Calculated properties

| Crystal | Space group | System | experiment | Theory | Remark | Result |
|---|---|---|---|---|---|---|
| cesium rhenium chloride Cs2ReCl6 | No. 225 | - | - | r²SCAN | - | largest spin moment on one atom 2.485 μB |
| titanium bismuth scandium oxide TiBiSc2O6 | No. 146 | - | - | WC | - | largest spin moment on one atom 0.202 μB |
| Sr2LaRuO6 | R-3 | - | - | r²SCAN | not the ground state | largest spin moment on one atom 1.635 μB |
| gadolinium gallium oxide GdGaO3 | No. 12 | (001) surface plane, thickness t = 11.6 Å | - | GGA-PBEsol | - | largest spin moment on one atom 6.746 μB |
| yttrium niobium oxide YNbO4 | No. 13 | substitutional Zr on the Y site, substitution level 1/4 | - | GGA-PBEsol | doubtful: differences from other cells or methods may come from unequal k-meshes, smearings or other settings | largest spin moment on one atom 0.209 μB |
| vanadium niobium oxide VNbO4 | No. 109 | (110) surface plane, thickness t = 7.0 Å | - | HSE | - | largest spin moment on one atom 1.485 μB |
| rutile NiF2 | No. 136 | - | ordered moment 1.99 μB (rutile, powder, for Ni, neutron diffraction) | r2SCAN+rVV10 | - | largest spin moment on one atom 1.700 μB |
| CrBO3 | R-3c | - | - | GGA-PBEsol | - | largest spin moment on one atom 2.832 μB |
| CdCl2-type NiCl2 | - | two-dimensional (2D) nanosheet, N = 4 layers | - | GGA-PBE | - | largest spin moment on one atom 1.476 μB |
| H4MnO2BrCl | No. 8 | - | - | TPSS | - | largest spin moment on one atom 4.475 μB |
| BN | No. 187 | substitutional C on the N site (site 1 of 2), substitution level 1/18 | - | rev-vdW-DF2 | - | largest spin moment on one atom 0.270 μB |
| ordered Ga0.25Al0.75N | No. 156 | neutral N self-interstitial, biaxially strained by +3% in the (0001) plane, cell of 32 atoms | - | GGA-PBEsol | - | largest spin moment on one atom 0.309 μB |
| magnesium manganese sulfide MgMnS2 | No. 6 | - | - | GGA-PBE | - | largest spin moment on one atom 4.181 μB |
| ordered CrBr0.5Cl2.5 | - | two-dimensional (2D) nanosheet | - | GGA-PBEsol | - | largest spin moment on one atom 2.639 μB |
| full-Heusler NbFe2Al | Fm-3m | neutral Nb-on-Al antisite, 32-atom cell | - | optB86b-vdW | - | largest spin moment on one atom 0.007 μB |
| manganese bismuth telluride MnBi2Te4 | No. 166 | two-dimensional (2D) nanosheet, N = 2 layers | - | r2SCAN+rVV10 | - | largest spin moment on one atom 4.342 μB |
| Co-Fe compound CoFe2 | No. 65 | (010) surface plane, thickness t = 5.9 Å | - | LDA | - | largest spin moment on one atom 2.679 μB |
| CdCr2S4 thiospinel | - | - | ordered moment 3 μB (normal cubic spinel, single crystal, for Cr, 2 K, SQUID magnetometry) | GGA-PBEsol | - | largest spin moment on one atom 2.688 μB |
| KCrS2 | R-3m | (11-20) surface, 3.6 Å film | - | r²SCAN | - | largest spin moment on one atom 3.088 μB |
| manganese bismuth selenide MnBi2Se4 | No. 2 | - | MnBi2Se4 (C2/m): ordered moment 3.45 μB (single crystal, for Mn, 4.2 K, single-crystal neutron diffraction) | GGA-PBEsol | not the ground state | largest spin moment on one atom 4.137 μB |
| VTaO4 | I-4m2 | (100) surface, 3.9 Å film | - | GGA-PBEsol | - | largest spin moment on one atom 1.684 μB; density of states within about 0.2 eV of the Fermi level 0.455 states/eV per atom; spin polarisation near the Fermi level 96.32 % |
| cadmium manganese chloride CdMnCl4 | No. 12 | two-dimensional (2D) nanosheet, 1-layer-thick film | - | LDA | - | largest spin moment on one atom 4.352 μB |
| Li16SBr11Cl4 | P1 | - | - | revPBE+D3(BJ) | - | largest spin moment on one atom 0.536 μB |
| NaCl-type GdSb (001) | - | thickness t = 15.3 Å | - | GGA-PBE | - | largest spin moment on one atom 7.098 μB |
| CeTe | - | (110) film, about 8 Å thick, with Bi for the outermost Ce | - | GGA-PBEsol | - | largest spin moment on one atom 0.507 μB |
| O3-type NaCrS2 (11-20) | - | thickness t = 3.5 Å | - | GGA-PBE | - | largest spin moment on one atom 2.904 μB |
| europium silver antimonide EuAg4Sb2 | No. 166 | - | - | GGA-PBE | - | largest spin moment on one atom 6.564 μB |
| Y2CeH9 | P-3m1 | neutral H vacancy (next to 1 Ce, 10 H and 3 Y), 36-atom cell | - | GGA-PBE | - | largest spin moment on one atom 0.806 μB |
| cesium erbium sulfide CsErS4 | No. 125 | - | - | HSE06+D3(BJ)-ATM | not the ground state | largest spin moment on one atom 2.994 μB |
| KCoO2 | Cmme | - | - | LDA | - | largest spin moment on one atom 2.200 μB |
| AlBN2 | - | C substituting for N (next to 2 B) in a sheet, 1 in 16 | - | PBE+D4 | - | largest spin moment on one atom 0.314 μB |
| GdN | Fm-3m | (110) surface, 7.0 Å film | - | GGA-PBEsol | - | largest spin moment on one atom 6.795 μB |